DFT results

the Cs-Pt-Zn compound CsPt2Zn (space group Cmmm, no. 65) was studied in GGA-PBE, where its theoretical density equals 8.36 g/cc, its energy relative to competing phases equals 16 meV/atom, its cohesive energy equals 3.51 eV/atom and its DOS(E_F) equals 0.71 per eV per atom.
Within r²SCAN+rVV10, Ag2Cd3 (space group P-3m1) is found to have a formation enthalpy of 0.01 eV/atom.
lithium selenate (Li2SeO4) (space group Fddd, no. 70) was studied in HSE, where its calculated minimum direct band gap equals 6.05 eV.
the cesium palladium platinum antimonide Cs2Pd3PtSb4 (space group P2, no. 3) was studied in r²SCAN+rVV10, where its cell volume per atom equals 29.5 Å^3/atom.
Within RPBE, the (112) facet of Ta-Ni-Sn compound TaNi6Sn (space group P4/mmm, no. 123) is found to have an E_ads(Cl) from RPBE of -1.44 eV, an OH adsorption energy using the revised PBE functional of Hammer, Hansen and Nørskov of -0.98 eV and a RPBE adsorption energy of Cl relative to that of OH of -0.46 eV.
Within r²SCAN, NaScS2 (space group R-3m) is found to have a cell volume per atom of 20.1 Å^3/atom.
Within r²SCAN, NiAsP (space group Pbca, no. 61) is found to have a cell volume per atom of 14.8 Å^3/atom.
the tantalum osmium telluride TaOsTe4 (space group Pmn2_1, no. 31) was studied in r²SCAN+rVV10, where its cell volume per atom equals 26.1 Å^3/atom.
Within r²SCAN, the (0001) facet of hafnium nitride Hf8N9 (space group R-3m, no. 166) is found to have a WF of 5.94 eV.
Within r²SCAN+rVV10, MgSiI4 (space group P2/c, no. 13) is found to have a cell volume per atom of 34.3 Å^3/atom.
Within HSE06, with the vacuum from r²SCAN+rVV10, the (100) facet of zinc hafnium titanium nitride Zn2HfTiN4 (space group Pmn2_1, no. 31) is found to have an ionisation energy calculated with HSE06 of 4.74 eV and an EA (HSE06, most stable surface) of 2.27 eV.
Within r²SCAN, B1 scandium monosulfide is found to have a cell volume per atom of 17.7 Å^3/atom. In experiments on it, the volume is 17.23 Å³/atom (diffraction).
ScOF (space group Pca21) was studied in G0W0@r²SCAN, where its G0W0-corrected r2SCAN minimum direct band gap equals 7.51 eV and its r2SCAN-based G0W0 direct–fundamental gap difference equals 0.08 eV.
Si: the Si(001) surface with 1 Al and 3 H added, structure 09fb4e was studied in PBEsol, where its energy relative to the starting structure equals -1.48 eV.
orthorhombic bismuth fluoride was studied in r²SCAN, where its calculated bandgap energy equals 5.32 eV.
GaSb with 10^20.7 beryllium dopant atoms per cubic centimetre, synthesized at 700 °C with the anion share set to 1 was studied in HSE (33% exact exchange) defect energies in mass action, where its log₁₀ of the free-hole density n_h in cm⁻³ equals 20.45, its log₁₀ of the solubility C_sol in cm⁻³ equals 20.14 and its thermodynamic supersaturation equals 0.260 eV.